Computed values

* half-Heusler yttrium platinum antimonide, -1.5% axial strain in the [111] direction: LDA (VWN) (remark: doubtful: the gap is so narrow that the bands may be crossed or inverted) calculated E_gap 0.1 eV [lab value: unstrained YPtSb (F-43m): band gap 0.16 eV (high-temperature resistivity)]
* CGa4Cl6O in R3m, No. 160: HSE06+D3(BJ) calculated E_gap 3.6 eV
* Hg3ZnTe4 in Pm: HSE06 hybrid DFT calculated E_gap 0.4 eV
* Zr2SnPtS8 in P3m1, No. 156, lattice fixed to that of Ti2SnPtS8: r2SCAN0 calculated E_gap 1.9 eV
* AgNi4Sn in F-43m, No. 216, lattice fixed to that of AgCu4Sn: HSE06 hybrid DFT calculated E_gap 0.0 eV
* CdSn2I6 in C2/m, No. 12, +0.5% axial strain in the [100] direction: HISS calculated E_gap 2.5 eV
* ordered Mg0.25Zn0.75S0.5Te0.5 in R3m, No. 160, lattice fixed to that of CdZn3S2Te2: DFT (PBEsol) calculated E_gap 0.4 eV
* Hf3Ga5 in Pmmm, No. 47: DFT-LDA calculated E_gap 0.0 eV
* La2Ti4Pd3Rh in Amm2, No. 38: HSE06 hybrid DFT calculated E_gap 0.0 eV
* WV3N4 in Pmm2, No. 25, lattice fixed to that of WMo3N4: mBEEF calculated E_gap 0.0 eV
* Mn2CuGe in P4/mmm: HSEsol (remark: doubtful: it relaxed to a cell whose proportions differ from the given one's by over 8%) calculated E_gap 0.0 eV
* Sc6NiRu2Ir3 in C2/m, No. 12, +3% axial strain in the [010] direction: r2SCAN meta-GGA calculated E_gap 0.0 eV
* Pd4CuIn in P3m1, on the lattice of Ag4CuIn: HSE06 hybrid DFT calculated E_gap 0.0 eV
* CuCrO2 in Cmcm, -1.5% uniaxial strain along [100]: optPBE-vdW calculated E_gap 1.2 eV [lab value: unstrained CuCrO2 (R-3m): band gap 3.2 eV]
* MgPSe2Br in C2/m, No. 12: M06-SX calculated E_gap 1.5 eV
* PtPbF6 in R-3: LDA+U calculated E_gap 2.0 eV